{"compound": "O3-lithium cobalt oxide", "system": "P = 10 GPa", "method": "DFT (PBEsol)", "volume [Å³/atom]": 7.5, "lab value": "LiCoO2 (R-3m) at ambient pressure: volume = 8.06 Å³/atom (diffraction)"}
{"compound": "Nb2HfCN2", "space_group": "I4/mmm, no. 139", "method": "DFT (PBEsol)", "volume [Å³/atom]": 11.0}
{"compound": "fcc Fe", "space_group": "Fm-3m", "method": "DFT (r2SCAN)", "remark": "not the ground state", "density of states within about 0.2 eV of the Fermi level [states/eV per atom]": 0.743, "mean Fermi velocity [10⁵ m/s]": 4.414, "spin polarisation near the Fermi level [%]": -65.22, "largest spin moment on one atom [μB]": 2.734, "lab value": "ordered moment = 0.7 μB (fcc, for Fe, metastable fcc phase)"}
{"compound": "perovskite-type LaRh3B", "system": "+0.75% strain applied along the [001] axis", "method": "DFT (PBEsol)", "remark": "without LO-TO splitting", "top optical phonon [cm-1]": 493}
{"compound": "BaAl2SnO6", "space_group": "I-42m, no. 121", "method": "DFT (PBEsol)", "energy of formation [eV/atom]": -2.41}
{"compound": "ordered Zr0.5Ti0.5N", "space_group": "R-3m, no. 166", "system": "P = 5 GPa", "method": "DFT (PBE)", "change in volume [%]": -1.873}
{"compound": "KLaRuO4", "space_group": "I4mm, no. 107", "method": "DFT (r2SCAN)", "volume [Å³/atom]": 13.5}
{"compound": "zinc metastannate", "space_group": "R32, no. 155", "system": "R32 starting configuration", "method": "revPBE", "mean electron mass [m_e]": 0.20}
{"compound": "Hf3InN4", "space_group": "Pm-3m", "method": "DFT (PBEsol)", "volume [Å³/atom]": 11.9}
{"compound": "Ni3Sn2Sb2", "space_group": "Cm", "system": "+1.5% biaxial strain in the (001) plane", "method": "MACE-MPA-0 (machine-learned potential)", "volume [Å³/atom]": 18.9}
{"compound": "PdPtSn2", "space_group": "Pmn21, no. 31", "system": "in the PdNiSn2 lattice", "method": "SCAN", "density of states within about 0.2 eV of the Fermi level [states/eV per atom]": 0.215}
{"compound": "GeTiO4", "space_group": "P63mc, no. 186", "method": "HSEsol", "calculated band gap [eV]": 6.07}
{"compound": "InCrO3", "space_group": "Pna21, no. 33", "system": "nonmagnetic calculation", "method": "PBE+U", "calculated band gap [eV]": 0.00}
{"compound": "rhombohedral indium oxide", "system": "[11-20] axis strained by +2.25%, remaining dimensions unchanged", "method": "PBE+D3(BJ)", "calculated smallest direct gap [eV]": 1.054, "lab value": "unstrained In2O3 (cubic bixbyite, Ia-3): band gap = 2.9 eV"}
{"compound": "SbGaP2", "space_group": "P3m1, no. 156", "method": "DFT (r2SCAN)", "density of states within about 0.2 eV of the Fermi level [states/eV per atom]": 0.363}
{"compound": "VOBr", "system": "sheet, +2% biaxial strain in its plane", "method": "DFT (r2SCAN)", "net moment [μB/atom]": 0.67}